First-principles data

tetragonal intermetallic CaRhAl5 [No. 123], substitutional Na impurity at the Ca site, 1 out of 4
functional: PBEsol
remark: doubtful
electronic density of states near the Fermi level (within about 0.4 eV): 0.370 states/eV per atom

C16 Al2Cu, substitutional Mn impurity at the Cu site, dopant: Mn, 25%
functional: MS2
electronic density of states near the Fermi level (within about 0.4 eV): 0.429 states/eV per atom
spin polarisation near the Fermi level: -9.41 %
cell spin magnetic moment: 2.233 μB
max. atomic spin moment ms: 2.127 μB

trigonal ZrP2O6F2 [No. 147], neutral missing P atom, 33-atom supercell
functional: rev-vdW-DF2
max. atomic spin moment ms: 1.210 μB

Ta2Cr3Fe [R-3m]
functional: PBEsol
a: 4.767 Å
c-axis length: 12.08 Å
density ρ: 12.02 g/cc
mean nearest-neighbor separation: 2.531 Å
mean nearest-neighbour (NN) distance of chromium for a coordination number of 6: 2.402 Å

tetragonal manganese cobalt germanide MnCo2Ge [No. 123]
functional: r2SCAN
electronic density of states near the Fermi level (within about 0.4 eV): 0.450 states/eV per atom
spin polarisation near the Fermi level: 40.13 %
max. atomic spin moment ms: 3.241 μB
experimental value: MnCo2Ge (Fm-3m): ordered moment 3.25 μB (for Mn, XMCD)

orthorhombic strontium cadmium arsenide Sr2CdAs2 [No. 36], neutral missing Sr atom (5-fold site), 30-atom supercell, elemental reference states
functional: r2SCAN
defect formation enthalpy ΔHf: 4.83 eV

TiHf2S6 [P-31m], sheet, 1 layer
functional: r²SCAN+rVV10
cleavage energy: 0.30 J/m^2

tetragonal In3Ga2As2Sb3 [No. 119], (100) surface plane, thickness t = 4.4 Å
functional: HISS
EA: 4.01 eV